{"formula": "InAlNSb", "sg": "R3m", "xc": "PET-OMat-S (machine-learned potential)", "shear modulus (Hill average) [GPa]": 22.60, "Young's modulus (Hill average) [GPa]": 60.51, "elastic constant C11 [GPa]": 90.23, "elastic constant C12 [GPa]": 52.53, "elastic constant C13 [GPa]": 36.90, "elastic constant C33 [GPa]": 131.9}
{"formula": "Cd2SSe", "sg": "Cm", "case": "+1% biaxial strain in the (100) plane", "xc": "PBE0", "calculated smallest direct gap [eV]": 2.300}
{"formula": "L10 NiFe", "sg": "P4/mmm, tetragonal", "case": "-1.6% uniaxial deformation along [001]", "xc": "EAM (force field)", "volume [Å³/atom]": 11.3, "experiment": "unstrained NiFe (P4/mmm): volume 11.49 Å³/atom (diffraction)"}
{"formula": "SnGeO4", "sg": "P2_1/c, monoclinic", "case": "(100) biaxial strain, ε = -0.75%", "xc": "PET-OMat-S (machine-learned potential)", "volume [Å³/atom]": 11.0}
{"formula": "AgCu3Au2Sn2", "sg": "Amm2, orthorhombic", "case": "keeping the AgCu3Ni2Sn2 lattice", "xc": "LDA", "density of states within about 0.2 eV of the Fermi level [states/eV per atom]": 0.254}
{"formula": "Ti5CN4", "sg": "I4/m, tetragonal", "case": "(001) biaxial strain, ε = +1.6%", "xc": "GFN1-xTB (tight binding)", "volume [Å³/atom]": 9.5}
{"formula": "HfSnS2Se2", "case": "2D sheet, biaxial strain ε_∥ = +3%", "xc": "PBE", "remark": "doubtful", "ionization energy [eV]": 6.24}
{"formula": "NbMo4", "sg": "Fmmm, orthorhombic", "xc": "PET-MAD-S 1.6 (machine-learned potential)", "shear modulus (Hill average) [GPa]": 87.08, "Young's modulus (Hill average) [GPa]": 222.3, "Poisson's ratio (Hill average)": 0.277, "longitudinal speed of sound in a polycrystal [km/s]": 5.370, "transverse speed of sound in a polycrystal [km/s]": 2.984, "elastic Debye temperature [K]": 391.1, "experiment": "Nb0.2Mo0.8 (alloy, bcc, Im-3m): Debye temperature 461 K (calorimetric)"}